First-principles data

Q: What does hybrid DFT (HSE06) give for RbUO3Cl [P21/m]?
A: The calculated VBM–CBM gap is 3.82 eV.

Task: estimate the DFT (r2SCAN) result for NbCoCu4 [F-43m] (on the lattice of NbIrCu4).
Answer: C44 74.58 GPa, largest single-site spin moment (m_max) 1.728 μ_B, ν_VRH 0.300, v_L (polycrystal) 5.438 km s⁻¹, S-wave velocity of the polycrystalline material 2.907 km s⁻¹ and Debye temperature Θ_D from the average sound velocity 415.1 K

Task: estimate the DFT (LDA) result for Sn6PdSe2 [P-62m].
Answer: D(E) averaged from about 0.2 eV below to about 0.2 eV above E_F 0.424 states/eV per atom

Q: What does DFT-PBEsol give for La4Ti3O12 [R-3] (-3% biaxial strain in the (11-20) plane, other dimensions held)?
A: The CBM effective mass is 1.17 m₀.

Task: estimate the DFT (r2SCAN) result for In4NSb3 [R3m] (at 1.5 GPa).
Answer: a-axis lattice constant 4.326 Å, c 43.17 Å, D_calc 5.971 g/cm³, mean distance to the closest neighbouring atom 2.567 Å, min. Sb–1NN distance 2.737 Å and maximum first-shell Sb–neighbour separation r_max 2.830 Å

Task: estimate the HISS result for Mn3Al2B2 [Cmmm] (spins ferromagnetic).
Answer: total magnetic moment per atom 0.75 μB/atom

Task: estimate the hybrid DFT (HSE06) result for CdWN2 [P63/mmc].
Answer: E_form -0.03 eV per atom

Q: What does DFT (r2SCAN) give for HoSH [P-6m2]?
A: The volume per atom is 14.9 Å³ per atom.

Task: estimate the hybrid DFT (HSE06) result for ScBiO2 [R-3m].
Answer: calculated VBM–CBM gap 0.00 eV

Q: What does HSE06+D3 give for In5Ga3Se7S [P3m1] (+1.6% biaxial strain in the (0001) plane)?
A: The calculated VBM–CBM gap is 1.03 eV.

When unstrained CuInS2 (I-42d) is measured, the volume is 21.20 Å³/atom (diffraction).
Q: What does hybrid DFT (HSE06) give for CuAu-ordered copper indium sulfide (+0.8% biaxial strain in the (001) plane)?
A: The volume per atom is 21.6 Å³ per atom.

Q: What does DFT-PBEsol give for Zr2NiGa [P4/mmm]?
A: The volume per atom is 16.9 Å³ per atom.

Q: What does TPSS give for NbGe2O6 [P-31m] (remark: doubtful: a missing or small moment may come from starting with too little spin, or none)?
A: The E_form is -1.87 eV per atom.

In experiments on SrCuSeF (P4/nmm), the band gap is 2.8 eV (film, UV-vis-NIR optical transmission).
Q: What does RS-DDH give for SrCuSeF [P4/nmm] (+0.75% biaxial strain in the (001) plane)?
A: The calculated minimum direct band gap is 2.575 eV and the median optical transition energy is 7.165 eV.

Q: What does SevenNet-l3i5 (machine-learned potential) give for Sn7S2SeTe4 [R3m]?
A: The volume per atom is 30.0 Å³ per atom.

Q: What does MACE-MPA-0 (machine-learned potential) give for cubic inverse perovskite Sr3SiO (remark: without LO-TO splitting)?
A: The highest Γ-point phonon frequency is 250 cm^-1.

Q: What does DFT (r2SCAN) give for CuIn6Sb2 [P-62c]?
A: The D_calc is 7.063 g/cm³, the mean distance to the closest neighbouring atom is 2.930 Å, the a-axis lattice constant is 7.980 Å and the c is 8.491 Å.

Q: What does AK13 give for Sr3GeO5 [P-43m]?
A: The CBM effective mass is 0.75 m₀.

Q: What does PBEsol+SOC give for UAl2 [Fd-3m]?
A: The total magnetic moment per atom is 0.63 μB/atom.

Task: estimate the DFT (r2SCAN) result for a two-dimensional structure of GaB3N2P2 (-1% uniaxial strain in its plane, at right angles to a shortest lattice vector).
Answer: VBM depth below vacuum 5.33 eV

Task: estimate the DFT (r2SCAN) result for AgZn5 [F-43m].
Answer: volume per atom 14.8 Å³ per atom

Task: estimate the DFT (r2SCAN) result for Ni3In2Te2 [C2/m].
Answer: D(E) averaged from about 0.2 eV below to about 0.2 eV above E_F 0.447 states/eV per atom

Task: estimate the PET-OMat-S (machine-learned potential) result for Li2CaAsP [Fmm2] (Fmm2 order).
Answer: B_0 47 GPa

Q: What does DFT-PBEsol give for CoPt3Al2 [P4mm]?
A: The D_calc is 14.25 g/cm³, the mean distance to the closest neighbouring atom is 2.533 Å, the a-axis lattice constant is 2.821 Å, the c is 10.22 Å and the mean bond length between the Pt site and its 8 nearest neighbours is 2.679 Å.

Q: What does DFT (r2SCAN) give for Hf3ZrO8 [R-3m] (at 15 GPa)?
A: The CBM effective mass is 1.10 m₀.

Task: estimate the DFT-PBEsol result for tantalum phosphide (TaP) [I41md] (-3% biaxial strain in the (100) plane).
Answer: R(589 nm) 52.04 %, 589 nm refractive index 4.310, 193 nm refractive index 2.596 and optical extinction coefficient at a wavelength of 193 nm 2.819

Q: What does DFT (r2SCAN) give for CrCu2 [I4/mmm]?
A: The D(E) averaged from about 0.4 eV below to about 0.4 eV above E_F is 0.364 states/eV per atom and the largest single-site spin moment (m_max) is 3.383 μ_B.

Task: estimate the HSE06+D3(BJ) result for Zr2TiSe3Te3 [P3m1] (at 3 GPa).
Answer: calculated VBM–CBM gap 0.00 eV

Q: What does DFT (r2SCAN) give for Nb3Cr [P4/mmm]?
A: The D(E) averaged from about 0.2 eV below to about 0.2 eV above E_F is 1.145 states/eV per atom, the avg. Fermi velocity v_F is 4.666 10⁵ m/s and the relative energy vs. the C2/m polymorph is -12.28 meV atom⁻¹.

Q: What does DFT-PBEsol give for BaTiSb2 [Cmcm]?
A: The E_form is -0.65 eV per atom.

Task: estimate the GFN1-xTB (tight binding) result for InAl4PAs4 [R3m].
Answer: volume per atom 22.5 Å³ per atom

Task: estimate the rSCAN result for Ca3GeO5 [P-43m].
Answer: CBM effective mass 0.43 m₀